DFT results

Crystal	Symmetry	Theory	Remark	Result	expt.
Ti4Mn2Al	R-3m	DFT (r2SCAN)	-	shear modulus 57 GPa; Young's modulus 142 GPa	-
BiB4N4	R-3m	vdW-DF3-opt2	-	atomic volume 14.0 Å³/atom	-
Sc4V2O9	P-3c1, No. 165	hybrid DFT (HSE06)	the magnetic order is undecided	largest atomic magnetic moment 1.53 Bohr magnetons; μ0M 0.00 T; min(E_non-FM) − EFM -6 meV per magnetic atom	-
MnCoNiAl	Pmmm	DFT (r2SCAN)	-	shear modulus 107 GPa; Young's modulus 266 GPa	-
zincblende MnTe	-	DFT (r2SCAN)	-	atomic volume 31.4 Å³/atom	MnTe (P63/mmc): volume = 25.25 Å³/atom (diffraction)
CaHg2As2	P-3m1, No. 164	DFT (r2SCAN)	-	heat of formation -0.46 eV/atom	-
Ga2O(CN2)2	Cm, No. 8	r²SCAN+rVV10	-	ρ_calc 3.07 g/cc; energy relative to competing phases 233 meV/atom; cohesion energy 5.22 eV/atom	-
Ba3Sr6La6Al6Re4O35	Immm, No. 71	hybrid DFT (HSE06)	the magnetic order is undecided	largest atomic magnetic moment 1.32 Bohr magnetons; μ0M 0.00 T; min(E_non-FM) − EFM -189 meV per magnetic atom	-
Rh2PdSi3	P21/c, No. 14	DFT (r2SCAN)	-	atomic volume 14.1 Å³/atom	-
Li5Ca3GeN5	P1, No. 1	hybrid DFT (HSE06)	-	calculated min. direct gap 2.88 eV	-
Co3NiAlSi3	P1, No. 1	DFT (r2SCAN)	-	atomic volume 10.9 Å³/atom	-
Y2MgCo5Ni4	Cm, No. 8	DFT (r2SCAN)	-	atomic volume 13.9 Å³/atom	-